Within HSE06, Cu1 Li1 S1 in Cmcm is found to have a theoretical band gap of 2.23 eV. In the lab, Cu1 Li1 S1 (phase not stated) shows an optical gap of 2.5 eV (forbidden direct transition assumed, sputtered film, optical transmission and reflection).
Cs2NaPtH5 in P4/mmm was studied in r2SCAN+rVV10, where its theoretical band gap equals 1.88 eV.
Within HSE06, pyrite-type iron diselenide is found to have a theoretical band gap of 1.52 eV. As measured, FeSe2 (Pnnm) has a band gap of 0.9 eV.
Within HSE06, enargite-type copper selenophosphate is found to have a theoretical band gap of 1.07 eV. In experiments on it, the band gap is 1.35 eV (optical band gap).
Within r²SCAN, Pd5In4Ga in P4/mmm is found to have a theoretical band gap of 0.00 eV.
Within r²SCAN, K1 O6 Sr3 U1 in R-3c is found to have a theoretical band gap of 2.05 eV.
Ba1 O6 Sn1 Ti2 in R3m was studied in HSE06, where its theoretical band gap equals 2.66 eV.
Within DD-r2SCANH with spin-orbit coupling, As1 Be1 H1 Sr1 in P3m1 is found to have a theoretical band gap of 2.44 eV.